DFT results

Task: estimate the r2SCAN meta-GGA result for Cu3Au-type Ni3Pt.
Answer: lattice parameter along the a axis 3.623 Å, mass density 12.96 g/cc, mean nearest-neighbor separation 2.562 Å and mean separation ⟨d⟩ between nickel and its 12 closest neighbors 2.562 Å
Measurements on it find a = 3.646 Å (295 K).